First-principles data

Within DFT-r2SCAN, YMgIr4B4 in F222 (no spin) is found to have a mean atomic volume of 14 Å3/atom.

LiCa2GdS4 in I4/mmm was studied in DFT-r2SCAN, where its ρ_calc equals 3.48 g/cm³, its ΔE vs. competing phases equals 8 meV per atom and its cohesive energy E_c equals 4.96 eV/atom.

TiMnBe in Cmcm, #63 was studied in r2SCAN+rVV10, where its mean atomic volume equals 12 Å3/atom.

Within DFT-r2SCAN, Co2TaSi in Fm-3m is found to have a largest atomic magnetic moment of 1.41 Bohr magnetons, a saturation magnetization of 0.68 T, an unsigned degree of spin polarisation at E_F of 65 % and a ferromagnetic stabilization energy relative to the lowest competing magnetic order of 6.9 meV per magnetic atom.

Within r2SCAN+rVV10, AgNiCl3 in R-3c, #167 is found to have a ΔH_f of -0.9 eV/atom.

Cs5I4Br in Cmmm, #65 was studied in DFT-HSE06, where its calculated minimum direct energy gap equals 4.64 eV, its ρ_calc equals 3.37 g/cm³ and its ΔE vs. competing phases equals 30 meV per atom.

Within derived from spin-polarised G0W0@HSE06, iron(II) chromate in I-4, #82 (start: HSE06) is found to have a band gap increase from HSE06 to G0W0 of 0.46 eV.

TiV2Ni4Pt3 in Cm, #8 was studied in DFT-r2SCAN, where its ρ_calc equals 12.51 g/cm³, its cohesive energy E_c equals 5.47 eV/atom and its DOS(E_F) equals 0.541 per eV per atom.

Li2NdCd in Fm-3m was studied in DFT-r2SCAN, where its ΔH_f equals -0.1 eV/atom.

Bi3ThO4F5 in P21/m (compare: mixture) was studied in PBEsol against the same mixture, where its PBEsol energy relative to the mixture of competing phases equals 27 meV per atom.

beta-lithium zirconium chloride in C2/m, #12 was studied in DFT-r2SCAN, where its ρ_calc equals 2.46 g/cm³ and its cohesive energy E_c equals 3.96 eV/atom. When Li2ZrCl6 (phase not stated) is measured, the density is 2.5 g/cm³ (298 K).

K4Hg3O4 in P4/mmm, #123 was studied in r2SCAN+rVV10, where its mean atomic volume equals 22 Å3/atom.

Within r2SCAN+rVV10, NaAg2BaTe4 in I4mm, #107 is found to have a magnetization M of 0.0 μB/atom.

RbSn2Cl5 in I4/mcm, #140 was studied in HSEsol, where its ΔH_f equals -1.4 eV/atom.

Within r2SCANh, KZn4AsP2 in P4/mmm, #123 is found to have a calculated energy band gap of 1.1 eV.

BaCdO2 in P3_121, #152 was studied in r2SCANh, where its ΔH_f equals -2.0 eV/atom.

zinc metaphosphate in P1, #1 was studied in G0W0@r2SCAN, before the exciton, where its calculated G₀W₀ quasiparticle gap (excitonic effects neglected) equals 8.83 eV.

Within DFT-r2SCAN, Ba2FeRhO6 in R-3m is found to have a ΔH_f of -2.1 eV/atom.

Hg3AsS4Br in P6_3mc, #186 was studied in r2SCAN+D4, where its magnetization M equals 0.0 μB/atom.

BiPdO2Cl in P4mm, #99 was studied in r2SCAN+rVV10, where its calculated minimum direct energy gap equals 0.35 eV.

lanthanum oxytelluride in I4/mmm, #139 was studied in DFT-HSE06, where its mean atomic volume equals 22 Å3/atom. When it is measured, the volume is 22.26 Å³/atom (diffraction).

La2TiVO6 in R-3, #148 was studied in r2SCAN+U, where its mean atomic volume equals 12 Å3/atom.

Cu2PdCl4 in C2/m, #12 was studied in HSEsol, where its ΔE vs. competing phases equals 16 meV per atom.

Within DFT-r2SCAN, ScTaO4 in Pnc2 is found to have a mean atomic volume of 12 Å3/atom.